{"formula": "Hf3 Si1", "sg": "No. 223", "xc": "DFT-r2SCAN", "V/N [A^3/atom]": 19.3}
{"formula": "Au1 C4 Cu1 Rb2", "sg": "No. 123", "case": "3 + 3 superlattice", "xc": "PET-MAD-S 1.6 (machine-learned potential)", "V/N [A^3/atom]": 25.5}
{"formula": "Ca2Ag3Ga", "sg": "R-3m", "xc": "PET-OMat-S (machine-learned potential)", "V/N [A^3/atom]": 22.1}
{"formula": "Co1 Mn1 Ni1 Pd1", "sg": "No. 160", "case": "1 + 1 superlattice", "xc": "DFT-HSE06", "remark": "doubtful: it relaxed to a cell whose proportions differ from the given one's by over 8%", "V/N [A^3/atom]": 13.9}
{"formula": "Co1 Cr1 Fe1 Ru1", "sg": "No. 25", "case": "4 + 4 superlattice", "xc": "DFT-r2SCAN", "remark": "doubtful", "V/N [A^3/atom]": 12.6}
{"formula": "Ba1 K1 Sb1", "sg": "No. 194", "xc": "DFT-r2SCAN", "V/N [A^3/atom]": 39.1}
{"formula": "InSn", "sg": "P-6m2", "case": "1 + 1 superlattice", "xc": "DFT-HSE06", "V/N [A^3/atom]": 27.1}
{"formula": "ZrNiGe", "sg": "Pnma", "xc": "DFT-PBEsol", "V/N [A^3/atom]": 15.2}
{"formula": "Ag2 Lu1 Te4 Y1", "sg": "No. 164", "case": "2 + 2 superlattice", "xc": "PET-OMat-S (machine-learned potential)", "V/N [A^3/atom]": 28.6}
{"formula": "GeScBiS2Te2", "sg": "Imm2", "case": "1 + 1 superlattice", "xc": "PET-MAD-S 1.6 (machine-learned potential)", "V/N [A^3/atom]": 28.3}
{"formula": "Ag2 As1 S2 Se2 Sn1", "sg": "No. 1", "case": "1 + 1 superlattice", "xc": "DFT-PBEsol", "V/N [A^3/atom]": 20.5}
{"formula": "Ga2 S2 Te1", "sg": "No. 109", "xc": "PET-OMat-S (machine-learned potential)", "V/N [A^3/atom]": 27.0}
{"formula": "Cu1 Na1 S3 Zr1", "sg": "No. 63", "xc": "DFT-PBEsol", "V/N [A^3/atom]": 18.9}
{"formula": "CaLaTeSe", "sg": "P4/mmm", "case": "1 + 1 superlattice", "xc": "HSE12", "V/N [A^3/atom]": 30.5}
{"formula": "C2 Cu1 K1", "sg": "No. 131", "xc": "DFT (LDA)", "remark": "doubtful: it relaxed to a cell whose proportions differ from the given one's by over 8%", "V/N [A^3/atom]": 20.5, "lab value": "volume = 22.92 Å³/atom (diffraction)"}
{"formula": "MnCoFe2Al8", "sg": "P4/mmm", "case": "1 + 1 superlattice", "xc": "BEEF-vdW", "V/N [A^3/atom]": 13.0}
{"formula": "Al1 V4 W1", "sg": "No. 216", "xc": "r2SCAN+SOC", "V/N [A^3/atom]": 14.0}
{"formula": "N1 Sn1 Ti3", "sg": "No. 63", "xc": "DFT-PBEsol", "V/N [A^3/atom]": 14.6}
{"formula": "C1 Ca3 Mg1", "sg": "No. 221", "xc": "DFT-PBEsol", "V/N [A^3/atom]": 26.6}
{"formula": "D022 TaAl3", "sg": "I4/mmm", "xc": "PET-OMAD-S (machine-learned potential)", "V/N [A^3/atom]": 15.6, "lab value": "volume = 15.75 Å³/atom (293 K, diffraction)"}
{"formula": "Co1 Cu1 Fe1 Ni1", "sg": "No. 31", "case": "2 + 2 superlattice", "xc": "PET-OMat-S (machine-learned potential)", "V/N [A^3/atom]": 11.3}
{"formula": "CdHgAs2P2", "sg": "C2", "case": "1 + 1 superlattice", "xc": "DFT-PBEsol", "V/N [A^3/atom]": 23.3}
{"formula": "Eu2HFCl2", "sg": "P-4m2", "case": "1 + 1 superlattice", "xc": "DFT-r2SCAN", "V/N [A^3/atom]": 18.9}
{"formula": "Co2 Cu2 Nb1 Ti1", "sg": "No. 164", "xc": "MACE-MPA-0 (machine-learned potential)", "V/N [A^3/atom]": 13.2}
{"formula": "Ni2 Sc3 Ti1", "sg": "No. 123", "xc": "MACE-MPA-0 (machine-learned potential)", "V/N [A^3/atom]": 17.3}
{"formula": "Ca1 Cl3 Na1", "sg": "No. 161", "xc": "DFT-HSE06", "V/N [A^3/atom]": 26.8}
{"formula": "S3 Se1 Sn1 Ta1", "sg": "No. 26", "xc": "r2SCAN+rVV10", "V/N [A^3/atom]": 23.0}
{"formula": "MgMnSe2", "sg": "P4/nmm", "case": "4 + 4 superlattice", "xc": "PET-OMat-S (machine-learned potential)", "remark": "not the ground state", "V/N [A^3/atom]": 20.6}
{"formula": "Nb5 Pd2 V5", "sg": "No. 47", "case": "1 + 1 superlattice", "xc": "DFT-r2SCAN", "V/N [A^3/atom]": 15.7}
{"formula": "Co1 Si2", "sg": "No. 140", "xc": "SevenNet-l3i5 (machine-learned potential)", "V/N [A^3/atom]": 12.2, "lab value": "Co1 Si2 (Fm-3m): volume = 12.87 Å³/atom (diffraction)"}
{"formula": "Ir1 Ti4", "sg": "No. 87", "xc": "SG4", "V/N [A^3/atom]": 15.5}
{"formula": "Al1 Re2 V2 W1", "sg": "No. 6", "case": "2 + 2 superlattice", "xc": "HISS+SOC", "V/N [A^3/atom]": 14.6}